Computed values

1. Zn₆S₂Te₃Se (P1): HSE06 calculated E_g 2.22 eV
2. ScCuO₂ (C2/m): vdW-DF-C09 calculated E_g 2.33 eV [measured: ScCuO2 (phase not stated): optical gap = 3.3 eV]
3. InAl₂P₂Sb (Cm), uniaxial [100] strain of +1.2%: SOGGA11-X calculated E_g 3.36 eV
4. AgBeAs (P63/mmc): PBEsol calculated E_g 0.00 eV
5. AuGaTe2 (P1), +1% biaxial strain in the (001) plane: M08-SO calculated E_g 2.60 eV
6. ordered GaP₀.₂₅As₀.₅Sb₀.₂₅ (P-42m): vdW-DF3-opt2 calculated E_g 0.00 eV
7. ordered Ta₀.₅Nb₀.₅Mo (C2/m): WC calculated E_g 0.00 eV
8. FePd₂Cu (P4/mmm): TM calculated E_g 0.00 eV
9. NiPS (P3m1): PBEsol+DMFT calculated E_g 0.00 eV
10. BSi₂As (I-42d), +1% (100) biaxial strain: HSE06 calculated E_g 0.60 eV
11. ordered BiSbS₀.₅Se₀.₅Te₂ (Cm), uniaxial [001] strain of +1%: DD-r2SCANH calculated E_g 0.70 eV
12. Zr₃TaC₂N₂ (R-3m), +3% biaxial strain parallel to (0001), zero out-of-plane strain: r2SCAN calculated E_g 0.00 eV
13. Ga₃AlBN₅ (R3m): rev-vdW-DF2 calculated E_g 2.43 eV
14. CoNi₃Cu₂ (P2/m): MS-B86bl calculated E_g 0.00 eV
15. Rb2HgO2 (I4/mmm), -2% biaxial strain in the (110) plane: HSE06@PBE calculated E_g 3.62 eV
16. ScIrSi₃ (I4mm): OFR2 calculated E_g 0.00 eV
17. SrPbHf₂O₆ (Imm2), uniaxial [001] strain of -1%: HSE06 calculated E_g 4.66 eV
18. GaS (R-3m), -3% strain along [11-20], no Poisson relaxation: LDA+SOC calculated E_g 1.49 eV [measured: GaS (3-layer polytype, R-3m): band gap = 2.55 eV (film, room-temperature photoluminescence)]
19. AuLi (P2₁3), at the lattice parameters of AuZn: HSE06 calculated E_g 0.00 eV
20. CaCuZn₂Sn (Fmm2): HSE06 calculated E_g 0.00 eV
21. MgCu4S3Te2 (R3m): PBEsol calculated E_g 0.00 eV
22. Sc₃Hf₂AlRh₆ (Immm), -1.2% (010) biaxial strain: LDA calculated E_g 0.00 eV
23. Sn₃SeS₅ (R3): DSH calculated E_g 2.41 eV
24. VCu (Cmmm), at the lattice parameters of VIr: AM05 calculated E_g 0.00 eV